r2SCAN meta-GGA run on YSc5N6 (No. 12), (100) surface plane, 9.6 Å slab finished: valence band maximum below the vacuum level = 3.38 eV
r2SCAN meta-GGA run on TiCd (No. 129), (100) surface plane, 5.7 Å slab finished: electronic density of states near the Fermi level (within about 0.2 eV) = 1.046 states/eV per atom
MACE-MPA-0 (machine-learned potential) run on TiPd2Ag (No. 59) finished: atomic volume = 15.9 Å³ per atom
HSE06@PBE run on alpha-PbO2-type germanium dioxide, (100) surface plane, 6.5 Å slab finished: computed bandgap = 3.74 eV [lab value: bulk GeO2 (rutile, P42/mnm): band gap 4.6 eV]
SCAN run on vacancy-ordered double perovskite Rb2WCl6 (No. 225) (remark: doubtful: the average over energy may be far from the value at the Fermi level itself, and can even change the other way) finished: electronic density of states near the Fermi level (within about 0.4 eV) = 0.777 states/eV per atom
revPBE run on Ta3AlC2 (P63/mmc) finished: electronic density of states near the Fermi level (within about 0.4 eV) = 0.202 states/eV per atom
PET-OMAD-S (machine-learned potential) run on Ga4PAs2Sb (Cm) finished: formation energy = -0.27 eV/atom
MACE-MPA-0 (machine-learned potential) run on HfZr2N3 (No. 164), (10-10) surface plane, 8.3 Å slab finished: γ_surf = 2.31 J m-2
DFT (PBEsol) run on chalcopyrite magnesium silicon nitride (No. 122), (110) surface plane, 6.5 Å slab finished: γ_surf = 2.21 J m-2
WC run on Zr4CN (No. 65), (100) surface plane, 7.6 Å slab finished: electronic density of states near the Fermi level (within about 0.2 eV) = 0.753 states/eV per atom
DFT (PBE) run on W2CSi (P-6m2) finished: electronic density of states near the Fermi level (within about 0.2 eV) = 0.324 states/eV per atom, average band velocity magnitude at E_F = 4.877 10⁵ m/s
DFT-LDA run on gallium arsenide (No. 166) (remark: doubtful: the gap is so narrow that the bands may be crossed or inverted) finished: computed minimum direct energy gap = 0.216 eV [lab value: GaAs (F-43m): band gap 1.42 eV (300 K, bulk)]
BLYP run on ordered In0.5Al0.5N (No. 122) (remark: doubtful: it includes the strain energy of another functional's geometry) finished: formation energy = -0.63 eV/atom
r2SCAN meta-GGA run on WMo2 (No. 69), (100) surface plane, 4.7 Å slab finished: electronic density of states near the Fermi level (within about 0.2 eV) = 1.340 states/eV per atom
TPSS run on monoclinic sodium hydroxide finished: computed largest gap near E_F = 3.397 eV, computed gap between the highest occupied and lowest unoccupied levels = 3.397 eV
Stillinger-Weber (force field) run on HgZnSSe (No. 160) finished: shear modulus (VRH average) = 28.27 GPa, isotropic Young's modulus in the Voigt–Reuss–Hill (VRH) scheme = 74.82 GPa, second-order elastic constant C11 = 110.9 GPa, second-order elastic constant C12 = 51.20 GPa, second-order elastic constant C13 = 48.57 GPa, second-order elastic constant C33 = 117.2 GPa
DFT (PBE) run on Al5PAs4 (Cm), neutral Al vacancy (site 4 of 5), 30-atom cell finished: avg. 1NN radial relaxation around the defect (+ outward, − inward) = -0.171 Å, maximum host-atom displacement Δr_max = 0.180 Å
HSE03 run on ordered SnS1.5Se0.5, neutral Se antisite on the S site (site 1 of 3) in a sheet, 36-atom supercell finished: valence band maximum below the vacuum level = 6.63 eV
rSCAN run on ordered InSe0.5S0.5 (No. 164) (remark: doubtful: it includes the strain energy of another functional's geometry) finished: formation energy = -0.67 eV/atom
DFT (PBE) run on δ′-niobium nitride, Bi incorporated on the Nb sublattice, 1 out of 18 finished: lattice parameter a = 3.010 Å, unit-cell parameter c = 5.615 Å, doped-site bond distance d_avg, averaged over the 6 nearest neighbours = 2.426 Å, change in average atomic volume = 2.660 %
PBE+D3(BJ) run on YCBr (No. 12), isolated sheet, layer number N = 1 finished: energy of cleavage = 0.25 J m-2
DFT-LDA run on orthorhombic platinum monogermanide (remark: doubtful: it includes the strain energy of another functional's geometry) finished: formation energy = -0.50 eV/atom [lab value: formation enthalpy -91 kJ/mol (by direct synthesis calorimetry)]
DFT (PBEsol) run on baddeleyite-type hafnium oxide, (001) surface plane, 10.3 Å slab finished: computed bandgap = 3.79 eV [lab value: bulk HfO2 (monoclinic, P21/c): band gap 5.7 eV]
WC run on Ge2SSe (P21/m), sheet, 2 layers finished: directionally averaged hole effective mass (harmonic mean) = 0.309 m0